Computed values

Calculations on rock-salt MgS (Fm-3m) with LDA yield an electron band mass of 0.34 m₀.
Calculations on AlBPSb (P3m1) with PBE yield an electron band mass of 0.26 m₀.
Calculations on AlBN2 (P-4m2) (under +1.5% shear between [001] and [100]) with TPSS yield an electron band mass of 0.41 m₀.
When unstrained SiC (6H, P63mc) is measured, the electron mass is 0.61 m_e. With GFN1-xTB (tight binding), we obtain for 6H-carborundum (P6_3mc) (+3% strain applied along the [0001] axis) an electron band mass of 0.63 m₀.
Calculations on carbon dioxide phase V with PBEsol yield an electron band mass of 1.04 m₀.
Calculations on Ca2ZnAs2 (I4/mmm) with r2SCAN yield an electron band mass of 0.69 m₀.
With LDA, we obtain for ordered Mg0.5Zn0.5Te (P3m1) an electron band mass of 0.11 m₀.
Experiment gives ZnSe (F-43m) an electron mass of 0.14 m_e (298 K). With PBEsol, we obtain for wurtzite zinc monoselenide (P6_3mc) an electron band mass of 0.10 m₀.
In the lab, unstrained ZnO (P63mc) shows an electron mass of 0.27 m_e (mean value). Calculations on wurtzite zinc monoxide (P6_3mc) ((0001) in-plane biaxial strain of +1.5%) with r2SCAN yield an electron band mass of 0.19 m₀.
With LDA, we obtain for In2AlN3 (Imm2) an electron band mass of 0.12 m₀.
With PBEsol+D3, we obtain for wurtzite aluminium nitride (P6_3mc) an electron band mass of 0.30 m₀.
Calculations on InAlN2 (R3m) (+3% biaxial strain in the (0001) plane, other dimensions held) with revPBE+D3(BJ) yield an electron band mass of 0.12 m₀.
With LDA, we obtain for BaPbMo2O8 (I-4) an electron band mass of 1.19 m₀.
With mBJ, we obtain for ZrSiC2 (R3m) (+2.25% strain applied along the [0001] axis) an electron band mass of 0.54 m₀.
With PBEsol, we obtain for PbFCl-type CaFCl ((001) in-plane biaxial strain of +3%) an electron band mass of 0.64 m₀.
Calculations on ScYGaN3 (P3m1) with PBE yield an electron band mass of 0.36 m₀.
With LAK, we obtain for ScAlN2 (P3m1) (remark: doubtful) an electron band mass of 0.85 m₀.
In the lab, CdS (P63mc) at ambient pressure shows an electron mass of 0.2 m_e (at Γ). With r2SCAN, we obtain for hexagonal cadmium monosulfide (pressurized to 6 GPa) an electron band mass of 0.16 m₀.
Calculations on argutite (germanium(IV) oxide) (pressurized to 12 GPa) with PBEsol yield an electron band mass of 0.26 m₀.
Calculations on rock-salt barium monotelluride (Fm-3m) with PBE+D3(BJ) yield an electron band mass of 0.37 m₀.
Calculations on ordered Sc0.5In0.5N (P-4m2) ((001) in-plane biaxial strain of -0.5%) with PBEsol yield an electron band mass of 0.27 m₀.
With AM05, we obtain for w-boron nitride (under +0.75% shear between [11-20] and [0001]) an electron band mass of 0.41 m₀.
With mBJ, we obtain for anti-CdCl2-type Cs2O (R-3m) (at 1.5 GPa) (remark: doubtful) an electron band mass of 0.45 m₀.
In the lab, CdTe (F-43m) shows an electron mass of 0.11 m_e (298 K). Calculations on zinc-blende cadmium(II) telluride with PBEsol yield an electron band mass of 0.05 m₀.
Calculations on B2NP (P-4m2) with PBEsol (remark: doubtful: the gap is so narrow that the bands may be inverted) yield an electron band mass of 0.23 m₀.
Calculations on LiO3Br (R3m) with PBE yield an electron band mass of 1.98 m₀.
With LAK, we obtain for SrGaGeH (P3m1) (remark: doubtful) an electron band mass of 0.27 m₀.
Measurements on ZnTe (F-43m) find an electron mass of 0.13 m_e. With PBEsol, we obtain for zinc-blende ZnTe an electron band mass of 0.08 m₀.
With r2SCAN, we obtain for B1 magnesium monoxide (under +4.5% shear between [001] and [110]) an electron band mass of 0.37 m₀.
Calculations on AlB2N2P (I-4m2) ((001) in-plane biaxial strain of +2.4%, no out-of-plane cell relaxation) with r2SCAN yield an electron band mass of 0.37 m₀.
Calculations on CaCP2 (R-3m) with AM05 (remark: doubtful) yield an electron band mass of 0.25 m₀.
With PBEsol, we obtain for ordered LiZnAs0.75P0.25 (P-43m) an electron band mass of 0.08 m₀.